Within r2SCAN+D3, under hydrostatic pressure, scheelite-type barium tungstate (I4$_1$/a, tetragonal) is found to have a bulk modulus K of 65 GPa. In experiments on BaWO4 (I41/a), the bulk modulus is 57 GPa. lithium azide (C2/m, monoclinic) was studied in RPBE, where its bulk modulus K equals 29 GPa. Experiment gives LiN3 (C2/m) a bulk modulus of 19.1 GPa (equation of state). Within rev-vdW-DF2, delta′-LiAl3 (Pm-3m) is found to have a bulk modulus K of 64 GPa. perovskite YTiO$_3$ (Pnma, orthorhombic) was studied in HSE06+D3, where its bulk modulus K equals 203 GPa. Experimentally, it has a bulk modulus of 163 GPa (orthorhombic perovskite (GdFeO3 type), 295 K, synchrotron powder XRD in diamond-anvil cell). Within HSEsol, Nb$_4$AlC$_3$ MAX phase is found to have a bulk modulus K of 246 GPa. rocksalt sodium bromide (Fm$\bar{3}$m, cubic) was studied in BLYP, where its bulk modulus K equals 18 GPa. In experiments on it, the bulk modulus is 20.6 GPa. WB4 (P63/mmc) was studied in vdW-DF-cx, where its bulk modulus K equals 299 GPa. As measured, WB4 (hexagonal hP10, P63/mmc) has a bulk modulus of 262.5 GPa (single crystal, 295 K, single-crystal X-ray diffraction under pressure to 54 GPa). Within revPBE+D3, hcp Dy (P63/mmc) is found to have a bulk modulus K of 41 GPa. When it is measured, the bulk modulus is 41.1 GPa (hexagonal, single crystal, 298 K, adiabatic, from single-crystal elastic constants, Voigt average).